| Crystal | Symmetry | System | Functional | Remark | Mean atomic volume [Å^3/atom] | measured |
|---|---|---|---|---|---|---|
| orthorhombic Zn3MnO4 | No. 47 | - | PBEsol | - | 10 | - |
| cubic ZrV3Rh12 | No. 229 | - | r2SCAN | - | 14 | - |
| orthorhombic RhSn2 | No. 64 | -1% biaxial strain in the (010) plane | HSE06 | - | 20 | unstrained RhSn2 (I4/mcm): volume 19.25 Å³/atom (diffraction) |
| orthorhombic HfZr2Ru4Ge4 | No. 71 | - | HSE06 | - | 16 | - |
| Ca3V2O7 | I4/mmm | - | PBEsol | doubtful | 11 | - |
| monoclinic PbHgSSe | No. 8 | - | PBEsol | - | 25 | - |
| rhombohedral Li6Si | No. 166 | - | HSEsol | - | 16 | - |
| monoclinic Nb2MoTe6 | No. 12 | - | r2SCAN+rVV10 | - | 27 | - |
| Mn3Sn2 | Pnma | -0.75% biaxial strain in the (001) plane | HSE12 | doubtful | 21 | - |
| monoclinic PbAl2O4 (lead aluminate) | No. 11 | - | r2SCAN | - | 12 | PbAl2O4 (P1): volume 14.14 Å³/atom (diffraction) |
| monoclinic Cs3RbSn4Bi4 | No. 8 | -4.5% uniaxial strain along [001] | PET-OMat-S (machine-learned potential) | - | 44 | - |
| delta-TaNi3 | - | - | LDA | - | 12 | volume 12.34 Å³/atom (diffraction) |